Calculated properties

Compound & Symmetry & System & expt. & Method & Remark & Result \\
\hline
NaCu3O2 & R-3m & at 2.5 GPa & - & GW (G₀W₀@PBE) & - & computed smallest direct gap 2.537 eV \\
monoclinic Pb$_{3}$MnNb$_{2}$O$_{9}$ & Cm & - & - & PBE+U & - & energy of formation -2.32 eV/atom \\
Tl2TiF6 & P-3m1 & - & - & DFT-PBEsol & - & volume 15.9 Å³/atom \\
NiCdGa4Bi4 & C222 & at 1.5 GPa & - & DFT-PBEsol & - & longest distance from Ni to its first shell of neighbours 2.753 Å; change in volume -2.648 % \\
orthorhombic sodium metasilicate & Cmc2$_{1}$ & - & - & DFT-PBEsol & - & mean electron mass 0.46 m_e \\
orthorhombic Sn$_{2}$GeSi$_{2}$ & Imm2 & +2.4% strain along the [100] axis, no transverse cell relaxation & - & PET-OMAD-S (machine-learned potential) & - & energy relative to the unstrained cell 4.222 meV/atom; uniaxial stress, positive in tension 2.143 GPa \\
cubic Al$_{3}$InAs$_{4}$ & P$\bar{4}$3m & - & - & DFT (LDA) & - & volume 23.5 Å³/atom \\
trigonal Pb$_{3}$HfZrNbO$_{9}$ & P3m1 & at the lattice parameters of Pb$_{3}$HfZrTiO$_{9}$ & - & DFT-PBEsol & doubtful & density of states within about 0.4 eV of the Fermi level 0.262 states/eV per atom \\
trigonal sulfur & P3$_{1}$21 & - & S (Fddd): band gap = 2.5 eV & B3PW91 & - & computed band gap 3.96 eV \\
orthorhombic RuCoPtNi & Pmmm & at the lattice parameters of FeCoPtNi & - & WC & - & net moment 0.50 μB/atom \\
orthorhombic CoNiSn$_{2}$ & Pnnm & - & - & PET-OMat-S (machine-learned potential) & - & shear modulus (Hill average) 44.23 GPa; Young's modulus (Hill average) 117.2 GPa; Poisson's ratio (Hill average) 0.325; longitudinal speed of sound in a polycrystal 4.483 km/s; transverse speed of sound in a polycrystal 2.281 km/s; elastic Debye temperature 294.0 K \\
LaYTi2O6 & P-3m1 & - & - & DFT-PBE & - & net moment 0.04 μB/atom \\
tetragonal rutile vanadium dioxide & - & - & volume = 9.77 Å³/atom (diffraction) & MACE-MPA-0 (machine-learned potential) & - & volume 10.3 Å³/atom \\
lead(II) oxide & - & 2D form, at the lattice parameters of SnO & - & DFT-PBE & - & ionization energy 4.85 eV \\
cubic europium selenide & Fm$\bar{3}$m & at the lattice parameters of EuS & unstrained EuSe (rock salt, Fm-3m): saturation moment per atom = 3.5 μB (0 K, saturation magnetisation) & DFT-PBEsol & - & net moment 3.44 μB/atom \\
cubic Cd$_{2}$Fe$_{2}$OF$_{6}$ & Fd$\bar{3}$m & - & - & PBE+U & - & largest spin moment on one atom 3.780 μB \\
rhombohedral Hf$_{3}$VC$_{2}$N$_{2}$ & R3m & - & - & DFT (r2SCAN) & - & density of states within about 0.2 eV of the Fermi level 0.334 states/eV per atom \\
Ba3TiO5 & I4/mcm & - & - & DFT-PBEsol & - & lattice constant a 7.258 Å; lattice constant c 11.84 Å; density 5.747 g/cm³; mean distance to the nearest neighbour 2.218 Å \\
orthorhombic SnGeO$_{4}$ & Cmmm & under biaxial strain of -1% in the (001) plane & - & DFT-PBEsol & - & lattice constant a 6.386 Å; lattice constant b 6.496 Å; lattice constant c 3.082 Å; density 6.631 g/cm³; mean distance to the nearest neighbour 1.920 Å; shortest distance from Sn to its first shell of neighbours 2.036 Å \\
tetragonal tungsten trisulfide & P4/mbm & - & - & PBE+D3(BJ) & - & density 3.406 g/cm³; mean distance to the nearest neighbour 2.173 Å; lattice constant a 12.08 Å; lattice constant c 3.743 Å; shortest distance from W to another atom 2.128 Å \\
orthorhombic InGaSe$_{2}$ & I222 & - & - & DFT-PBE & doubtful: it includes the strain energy of another functional's geometry & energy of formation -0.43 eV/atom \\
orthorhombic NbW$_{2}$MoS$_{8}$ & Pmm2 & under biaxial strain of +1% in the (010) plane & - & PBE+D3(BJ) & - & lattice constant a 3.223 Å; lattice constant b 11.93 Å; lattice constant c 5.589 Å; density 6.281 g/cm³; mean distance to the nearest neighbour 2.416 Å; shortest distance from S to its first shell of neighbours 2.408 Å \\
epsilon-Ag3Sn & Pmmn & +0.8% uniaxial strain along [001] & - & DFT-PBE & - & density of states within about 0.2 eV of the Fermi level 0.296 states/eV per atom; energy relative to the unstrained cell 0.251 meV/atom; uniaxial stress, positive in tension 0.282 GPa \\
hexagonal Ru$_{2}$Ni & P6$_{3}$/mmc & - & - & DFT-PBEsol & - & lowest optical phonon at the zone centre (negative if imaginary) 72.28 cm⁻¹ \\
ZrSnSe4 & I-4 & - & - & SevenNet-0 (machine-learned potential) & - & shear modulus (Hill average) 2.76 GPa; Young's modulus (Hill average) 7.23 GPa; elastic constant C11 8.66 GPa; elastic constant C12 2.33 GPa; elastic constant C13 7.52 GPa; elastic constant C33 17.82 GPa \\
cubic beryllium sulfate & F$\bar{4}$3m & - & BeSO4 (I-4): formation enthalpy = -1201 kJ/mol (298 K) & DFT-PBE & - & energy of formation -1.79 eV/atom \\
B1 cadmium telluride & - & at the lattice parameters of HgTe & unstrained CdTe (F-43m): band gap = 1.49 eV (300 K) & DFT-PBE & - & computed band gap 0.00 eV \\
orthorhombic HfTiMo$_{2}$N$_{4}$ & Pmm2 & - & - & DFT-PBEsol & - & volume 10.0 Å³/atom \\
rhombohedral Cd$_{2}$SSe & R3m & under biaxial strain of -1% in the (0001) plane & - & DFT-PBEsol & - & lowest optical phonon at the zone centre (negative if imaginary) 35.55 cm⁻¹ \\
rhombohedral LaGaB$_{2}$O$_{6}$ & R3 & - & - & MACE-MPA-0+D3(BJ) (machine-learned potential) & - & volume 11.8 Å³/atom \\
BaYCu2O5 & P4/mmm & - & - & DFT-PBE & - & volume 12.7 Å³/atom \\
CuInP2Se6 & - & sheet, -1% uniaxial strain along a shortest lattice vector & - & CHGNet 0.3.0 (machine-learned potential) & - & energy relative to the unstrained cell -13.57 meV/atom; uniaxial stress, positive in tension 0.233 N/m \\